DFT results

Ti<sub>3</sub>Fe<sub>3</sub>Al<sub>2</sub> (R-3m) | r²SCAN | largest local moment: 2.50 μB | spontaneous magnetization: 0.35 T | absolute DOS spin polarization at E<sub>F</sub>: 0.00 % | ferromagnetic stabilization energy relative to the lowest competing magnetic order: 17 meV per magnetic atom
LiAlCr2V2O8 (C2221) | r2SCAN+U | formation energy from the elements: -2.6 eV atom⁻¹
In<sub>3</sub>GaSe<sub>4</sub>S<sub>2</sub> (I4<sub>1</sub>/amd), Ag at an interstitial site (Ag<sub>i</sub>) | r2SCAN+rVV10 (remark: may include the filling of a band) | binding energy of an extra silver atom to the host lattice: 0.13 eV
CaCu<sub>5</sub>RuV<sub>6</sub>O<sub>23</sub> (P2<sub>1</sub>) | r2SCAN+U+rVV10 | D<sub>calc</sub>: 4.22 g cm⁻³ | signed distance to the hull of all other phases (positive above): 150 meV atom⁻¹
Ni2CuZn (P4/mmm) | r²SCAN | formation energy from the elements: -0.1 eV atom⁻¹
Y5RhSn4 (Cmcm) | r²SCAN | net magnetization: 0.0 μ_B/atom
K6FeSi8 (P-1), no spin | r²SCAN | D<sub>calc</sub>: 1.90 g cm⁻³ | cohesive energy E<sub>c</sub>: 3.13 eV atom⁻¹
CuVO2(OH)2 (C2/c) | r2SCAN+rVV10 | D<sub>calc</sub>: 4.11 g cm⁻³ | cohesive energy E<sub>c</sub>: 4.67 eV atom⁻¹ | Fermi-level density of states: 0.095 per eV per atom
GeSi<sub>2</sub>N<sub>4</sub> (P2<sub>1</sub>/m) | r²SCAN | formation energy from the elements: -0.9 eV atom⁻¹
Hf3Cu2Ga (Fd-3m) | r²SCAN | theoretical energy band gap: 0.0 eV
Ni3Pt13Cu2 (P-31m) | r²SCAN | D<sub>calc</sub>: 18.26 g cm⁻³ | signed distance to the hull of all other phases (positive above): 4 meV atom⁻¹ | cohesive energy E<sub>c</sub>: 5.43 eV atom⁻¹ | Fermi-level density of states: 0.66 per eV per atom
Ba<sub>24</sub>Sb<sub>7</sub>H(BO<sub>3</sub>)<sub>8</sub> (Cm) | HSEsol | formation energy from the elements: -2.4 eV atom⁻¹
MgNi3N (Pm-3m), (111) surface | r²SCAN | r2SCAN-calculated energy of nondissociative adsorption of H<sub>2</sub>: -0.09 eV
(NH4)2ThW6(S2)6S2Cl14 (R-3) | HSE06+D3 | formation energy from the elements: -0.8 eV atom⁻¹
HgBeF<sub>4</sub> (Cmcm) | HSE06 | theoretical energy band gap: 4.4 eV
La<sub>2</sub>LuAlSi<sub>2</sub>O<sub>10</sub> (P-1) | HSE06 | theoretical lowest direct bandgap: 6.63 eV
TlAl<sub>7</sub>Cr<sub>7</sub>SnSb<sub>8</sub>O<sub>48</sub> (C2) | r2SCAN+U | theoretical energy band gap: 0.6 eV
MgCrO<sub>4</sub> (Cmcm) | r2SCAN+U | net magnetization: 0.0 μ_B/atom
Zn<sub>2</sub>GaGeSiAs<sub>5</sub>(111) surface (C222<sub>1</sub>) | r2SCAN+rVV10 (remark: may be polar) | surface formation energy: 1.0 J/m²
Pt2B (Pa-3) | r²SCAN | D<sub>calc</sub>: 17.46 g cm⁻³ | signed distance to the hull of all other phases (positive above): 60 meV atom⁻¹ | cohesive energy E<sub>c</sub>: 6.08 eV atom⁻¹ | Fermi-level density of states: 0.28 per eV per atom
Mo<sub>7</sub>Si<sub>15</sub>BAsO<sub>48</sub> (P1) | r2SCAN+U | signed distance to the hull of all other phases (positive above): 96 meV atom⁻¹
LiNiScWO<sub>6</sub> (R3) | HSE06 | theoretical energy band gap: 4.3 eV
LiYO2 (R-3m) | r²SCAN | average volume per atom: 15 Å^3/atom; vs observed: LiYO2 (P21/c): volume = 12.87 Å³/atom (diffraction)
CuSe(110) surface (Cmcm) | r²SCAN | WF: 5.2 eV
Ti<sub>3</sub>InGa<sub>2</sub> (Pmma) | r²SCAN | shear modulus: 71 GPa | modulus of elasticity in tension: 177 GPa
Y<sub>2</sub>PbSnGe<sub>2</sub> (Pmmn) | r²SCAN | signed distance to the hull of all other phases (positive above): 66 meV atom⁻¹ | Fermi-level density of states: 0.45 per eV per atom
Li<sub>2</sub>SnO<sub>3</sub> (Fddd) | r²SCAN | bulk modulus B: 101 GPa
Ca<sub>3</sub>Cd<sub>2</sub>O<sub>5</sub> (C2/m) | QSGW | minimum direct band gap (QSGW): 5.67 eV
Sc<sub>3</sub>BO<sub>2</sub>(11-21) surface (P6<sub>3</sub>/mmc) | r²SCAN (remark: perhaps lowered by a distortion) | surface formation energy: 0.5 J/m²
Ni<sub>6</sub>Al<sub>2</sub>O<sub>9</sub> (P-31m) | HSE06 | net magnetization: 0.0 μ_B/atom
Li<sub>2</sub>Si<sub>4</sub>O<sub>9</sub> (Pbcn) | HSE06 | theoretical energy band gap: 7.3 eV
BiAl₃Te₆ (P3̄1m, trigonal) | HSE06 | theoretical energy band gap: 1.4 eV